First-principles data

[GGA-PBEsol] TaPd in P4/nmm: DOS near EF (about ±0.4 eV) = 0.613 states/eV per atom
[PET-MAD-S 1.6 (machine-learned potential)] Hg2Mg2S3Se in Pmm2, on the lattice of Cd2Mg2S3Se: minimum optical phonon frequency ω_min at the Γ point (imaginary modes negative) = 24.68 cm^-1
[HSE] Co1 Ru1 Si3 V1 in R3m, No. 160: cell volume per atom = 13.8 Å3/atom
[GGA-PBEsol] Al1 As1 Ca4 in P4/mmm, No. 123 (remark: doubtful): ρab (phonon-limited, 300 K) = 82.48 μΩ·cm, phonon contribution to the c-axis resistivity at room temperature = 105.3 μΩ·cm, λ = 0.204, 300 K electron mean free path = 6.386 nm
[GGA-PBEsol] Ca1 Ru2 Sb2 in I4/mmm, No. 139, cell parameters taken from LaRu2Sb2: minimum optical phonon frequency ω_min at the Γ point (imaginary modes negative) = 100.0 cm^-1, ρab (phonon-limited, 300 K) = 32.66 μΩ·cm, phonon contribution to the c-axis resistivity at room temperature = 16.75 μΩ·cm, λ = 0.261, 300 K electron mean free path = 8.994 nm
[r²SCAN] Ba2 Cd1 O3 in Immm, No. 71: formation energy per atom = -2.23 eV atom⁻¹
[r²SCAN] Mg3 N3 Ta1 in Cmcm, No. 63: formation energy per atom = -0.97 eV atom⁻¹
[PET-MAD-S 1.6+D3(BJ) (machine-learned potential)] MgCd2ZnO4 in Pmm2: bulk modulus B = 122 GPa
[SOGGA11] monoclinic InVO4 in C2/m: cell volume per atom = 14.9 Å3/atom; vs observed: InVO4 (Cmcm): volume = 13.53 Å³/atom (diffraction)
[GGA-PBEsol] Al6 O12 W1 in R-3, No. 148 (remark: doubtful): me* = 6.08 mₑ
[PET-OMat-S (machine-learned potential)] Sb2 Sc3 Se1 in P-3m1, No. 164: formation energy per atom = -1.15 eV atom⁻¹
[GGA-PBEsol] SrGaAlTeSe3 in Aem2: minimum optical phonon frequency ω_min at the Γ point (imaginary modes negative) = 43.04 cm^-1, average high-frequency dielectric constant = 7.035, mean long-wavelength refractive index = 2.652
[r²SCAN] A15 Ti3Ir in Pm-3n, No. 223 (remark: without LO-TO splitting): maximum zone-center phonon frequency (no LO-TO splitting) = 323 cm^-1
[r²SCAN] Ga2 In1 P2 Sb1 in Imm2, No. 44, uniaxially strained by -0.75% along [010]: minimum optical phonon frequency ω_min at the Γ point (imaginary modes negative) = 49.77 cm^-1
[MACE-MPA-0 (machine-learned potential)] Ba3 O2 S7 Sc2 Zr1 in C2/m, No. 12: cell volume per atom = 23.0 Å3/atom
[GGA-PBEsol] Cd4 Hg2 S1 Se4 Te1 in Cm, No. 8: minimum optical phonon frequency ω_min at the Γ point (imaginary modes negative) = 20.17 cm^-1
[PET-OMat-S (machine-learned potential)] C3 Ge4 Sn5 in Cm, No. 8: bulk modulus B = 46 GPa
[GGA-PBEsol] Y4Rh3Pd in P4/mmm (remark: without LO-TO splitting): maximum zone-center phonon frequency (no LO-TO splitting) = 205 cm^-1
[HISS] As4 Ir1 Ni1 Ru2 Sr2 in C222, No. 21, (010) in-plane biaxial strain of -2.4%: calculated electronic band gap = 0.00 eV
[MACE-MPA-0 (machine-learned potential)] Cs1 I6 In2 Y1 in R3, No. 146: bulk modulus B = 7 GPa
[MGGAC] CNAS (Ca3Al3Si2NbO14) (remark: doubtful): reciprocal of the direction-averaged inverse hole effective mass = 3.073 mₑ
[PET-OMat-S (machine-learned potential)] Au5 Ba1 Zn1 in I-4m2, No. 119: cell volume per atom = 21.1 Å3/atom
[HISS+SOC] AuGeAs2 in C2/m, at 10 GPa: calculated electronic band gap = 0.00 eV
[HSE] ordered Zn0.25Hg0.75Te in R3m, No. 160: calculated minimum direct band gap = 0.298 eV